Simulation summary

Experimentally, NiCN2 (P63/mmc) has a volume of 9.98 Å³/atom (293 K, diffraction). NiCN2 (P-6m2) was studied in GGA-PBEsol, where its volume equals 9.3 Å³ per atom. Within GGA-PBEsol, WNi6Zn (P4/mmm) (+2% biaxial strain in the (001) plane) is found to have a volume of 11.4 Å³ per atom. LuSc3N4 (P-6m2) was studied in MS-B86bl, where its formation energy equals -1.68 eV per atom. ordered Al<sub>0.25</sub>In<sub>0.25</sub>Ga<sub>0.5</sub>Sb<sub>0.75</sub>As<sub>0.25</sub> (Cm) was studied in MACE-MPA-0 (machine-learned potential) (remark: without LO-TO splitting), where its highest zone-center phonon equals 310 cm⁻¹. Experiment gives unstrained MgCu2SiS4 (phase not stated) a density of 3.392 g/cm³ (X-ray density, orthorhombic). Within r²SCAN, MgCu<sub>2</sub>SiS<sub>4</sub> (I-42m) (+2.25% equibiaxial strain in (001)) is found to have a lattice constant a of 5.513 Å, a lattice constant c of 9.927 Å, a density of 3.387 g/cm³, a mean distance to the nearest neighbour of 2.233 Å, a shortest distance from Cu to its first shell of neighbours of 2.312 Å and a longest distance from Cu to its first shell of neighbours of 2.312 Å. Within HISS, VCuNi (P-6m2) is found to have a density of states within about 0.2 eV of the Fermi level of 0.330 states/eV per atom and a mean Fermi velocity of 6.499 10⁵ m/s. MoZrCrRu (P4mm) was studied in MACE-MPA-0 (machine-learned potential), where its shear modulus (Hill average) equals 61.89 GPa, its Young's modulus (Hill average) equals 168.2 GPa, its elastic constant C11 equals 296.9 GPa, its elastic constant C12 equals 139.7 GPa, its elastic constant C13 equals 154.9 GPa and its elastic constant C33 equals 294.8 GPa. Within HSE, A15 Cr<sub>3</sub>Pt (P = 6 GPa) (remark: doubtful: the run may have ended in a false, metastable or unconverged electronic or spin state; without LO-TO splitting) is found to have a highest zone-center phonon of 254 cm⁻¹.